Simulation summary

## tetragonal CrNi8 intermetallic [I4/mmm]
DFT (r2SCAN) results
energy of formation: 0.03 eV per atom

## Ti2SiC [P63/mmc]
RPA@r2SCAN results
energy of formation: -0.80 eV per atom

## LaFeCN [P4/nmm]
DFT (PBEsol) results
energy of formation: -0.70 eV per atom

## TaCoCu4 [F-43m]
hybrid DFT (HSE06) results
energy of formation: 0.29 eV per atom

## hexagonal cobalt gallium germanide (Co3GaGe2) [P6/mmm]
DFT (r2SCAN) results
remark: doubtful: it includes the strain energy of another functional's geometry
energy of formation: -0.14 eV per atom

## cubic TiCoPtAl intermetallic [F-43m]
SCAN results
energy of formation: -1.11 eV per atom

## tetragonal Sn5SSe3Te [I4mm]
LAK results
remark: doubtful: it includes the strain energy of another functional's geometry
energy of formation: -0.27 eV per atom

## orthorhombic Ta4Al intermetallic [Fmmm]
PET-OMat-S (machine-learned potential) results
energy of formation: -0.08 eV per atom
experiment: Ta4Al (phase not stated): formation enthalpy = -43.5 kJ/mol, or -0.0902 eV/atom (298 K, Knudsen effusion mass spectrometry)

## L12 FePd3 [Pm-3m]
hybrid DFT (HSE06) results
energy of formation: -0.35 eV per atom
experiment: formation enthalpy = -63.99 kJ/mol (high-temperature direct synthesis calorimetry)

## trigonal Ta2CuCS2 [P3m1]
SevenNet-0 (machine-learned potential) results
energy of formation: -0.73 eV per atom

## Zr3C2 [P4/mbm]
DFT (LDA) results
remark: doubtful: it includes the strain energy of another functional's geometry
energy of formation: -0.33 eV per atom

## PdNiInSn [P4mm]
hybrid DFT (HSE06) results
remark: doubtful: it includes the strain energy of another functional's geometry
energy of formation: -0.32 eV per atom

## trigonal thallium aluminum tungsten oxide (TlAlW2O8) [P-3m1]
AM05 results
energy of formation: -2.18 eV per atom

## V3Mo3Sn2 [R-3]
hybrid DFT (HSE06) results
energy of formation: -0.11 eV per atom

## Ca2MgAu2 [Immm]
DFT (r2SCAN) results
energy of formation: -0.71 eV per atom

## orthorhombic CdSnBi2 intermetallic [Pmmn]
MACE-MPA-0 (machine-learned potential) results
energy of formation: 0.05 eV per atom

## tetragonal Ti4CoAg intermetallic [P4/mmm]
WC results
energy of formation: -0.20 eV per atom

## orthorhombic Cd4Co intermetallic [Ibam]
DFT (PBEsol) results
energy of formation: 0.16 eV per atom

## triclinic C6H10BrNO2 [P-1]
r2SCAN+D3(BJ) results
energy of formation: -0.38 eV per atom

## BaCu2Si [R3m]
DFT (r2SCAN) results
energy of formation: -0.26 eV per atom

## tetragonal zirconium tantalum germanide (Zr4TaGe3) [I4/mcm]
PET-OMat-S (machine-learned potential) results
energy of formation: -0.72 eV per atom

## Zr3VTa6Si8 [P1]
MACE-MPA-0 (machine-learned potential) results
energy of formation: -0.70 eV per atom

## BaAl2Mn2O8 [P-3]
DFT (PBEsol) results
energy of formation: -2.27 eV per atom

## trigonal tin dioxide [P-3m1]
MACE-MPA-0 (machine-learned potential) results
remark: doubtful: it includes the strain energy of another functional's geometry
energy of formation: -1.62 eV per atom
experiment: SnO2 (P42/mnm): formation enthalpy = -590 kJ/mol

## cubic iridium silicide (Ir3Si) [Fm-3m]
r2SCAN+rVV10 results
energy of formation: 0.26 eV per atom
experiment: Ir3Si (I4/mcm): formation enthalpy = -36.7 kcal/mol (298 K)

## hexagonal Ru9Ni intermetallic [P-6m2]
WC results
remark: doubtful: it includes the strain energy of another functional's geometry
energy of formation: 0.03 eV per atom

## orthorhombic sodium niobium fluoride (NaNbF3) [Imma]
N12 results
remark: doubtful: the cells may be in different spin or electronic states, so their differences needn't come from the stated change
energy of formation: -2.10 eV per atom

## tetragonal strontium gallium germanide (SrGa4Ge3) [P4/mmm]
DFT (r2SCAN) results
energy of formation: -0.09 eV per atom

## tetragonal Ba2Zn7Al intermetallic [P-4m2]
hybrid DFT (HSE06) results
remark: doubtful: it includes the strain energy of another functional's geometry
energy of formation: -0.17 eV per atom

## TiAu2 [P6/mmm]
DFT (PBEsol) results
energy of formation: -0.35 eV per atom

## rhombohedral magnesium titanium chloride (MgTiCl6) [R-3]
DFT (PBEsol) results
energy of formation: -1.68 eV per atom

## rhombohedral Co4Mn3 intermetallic [R-3m]
SevenNet-l3i5 (machine-learned potential) results
energy of formation: -0.02 eV per atom